| compound | symmetry | case | method | remark | calculated Eg [eV] | expt. |
|---|---|---|---|---|---|---|
| In4PBi3 | No. 215 | - | PBEsol | - | 0.00 | - |
| CaCu2Au3 | No. 191 | at the lattice parameters of CaCu2Zn3 | GAM | - | 0.00 | - |
| LiClF2 | No. 194 | - | evGW0@PBEsol | - | 5.96 | - |
| La6BiSe12 | No. 148 | - | HSE06 | - | 0.00 | - |
| Ca3In2Al | No. 123 | - | HSE06 | - | 0.00 | - |
| ilmenite ZnSnO3 | - | under biaxial strain of +3% in the (0001) plane, other dimensions fixed | DD-r2SCANH | - | 3.79 | unstrained ZnSnO3 (R-3): band gap = 3.7 eV (powder, optical absorption) |
| Cd3Zn3S2Se4 | No. 156 | ε_[1-100] = +0.8%, uniaxial | M06-SX | - | 1.86 | - |
| Mg3Ga2O6 | No. 160 | (0001) plane strained biaxially by -0.8% | r2SCAN | - | 3.38 | - |
| Au4ZnGe2 | No. 123 | at the lattice parameters of Rh4ZnGe2 | PBEsol | - | 0.00 | - |
| RhNi2Zn3 | No. 123 | - | r2SCAN+rVV10 | - | 0.00 | - |
| RbK4AuP2 | No. 166 | - | HSE06 | - | 1.67 | - |
| B2 LiPd | - | (111) plane strained biaxially by +1% | HSE06 | - | 0.00 | - |
| PdSeO4 | C2/c | on the lattice of PdSO4 | EV93 | - | 1.56 | - |
| rutile GeO2 | - | ε_[110] = +1.6%, uniaxial | LDA | - | 1.49 | unstrained GeO2 (rutile, P42/mnm): optical gap = 5.35 eV (direct-allowed transition) |
| TaNb4N5 | Amm2 | - | HSE06 | - | 0.00 | - |
| CaSnF6 | No. 149 | - | r2SCAN | - | 6.57 | - |
| ordered Co2Si0.5Ge0.5 | No. 74 | at the lattice parameters of Pd4SiGe | PBEsol+DMFT | - | 0.00 | - |
| cubic antiperovskite Mg3NAs | - | P = 5 GPa | r2SCAN | - | 2.04 | - |
| Hg2Tl4ClF3 | No. 21 | - | evGW@r2SCAN | - | 3.27 | - |
| CaYZn | No. 8 | - | HISS+SOC | - | 0.00 | - |
| AuGaTe2 | No. 1 | (001) plane strained biaxially by -1% | rVV10 | doubtful: the gap is so narrow that the bands may be crossed or inverted | 0.06 | - |
| Nb3VFe4Sb4 | No. 215 | - | HSEsol+SOC | - | 1.19 | - |
| RbRuF6 | No. 166 | - | SCAN | - | 2.17 | - |
| SrCaSb | No. 139 | P = 2 GPa | HSE06 | - | 0.51 | - |
| Sr4Bi2O | No. 139 | - | HSE06 | - | 1.44 | - |
| Ba5SrTe2Se4 | No. 12 | - | HSE06 | - | 2.44 | - |
| ordered In0.5Al0.5Sb | No. 31 | - | RS-DDH | - | 0.95 | - |
| Mg2CdZnO4 | P-4m2 | - | PBEsol | - | 1.31 | - |
| SnPbGe3Si3 | Pm | -0.8% biaxial strain in the (001) plane | WC | - | 0.00 | - |
| 2H-TaS2 | - | (0001) plane strained biaxially by -1.5% | HSEsol | - | 0.00 | - |
| CuMg2As2O8 | No. 2 | - | HSE06 | - | 4.09 | - |
| La2YGa | No. 123 | - | HSE12+SOC | - | 0.00 | - |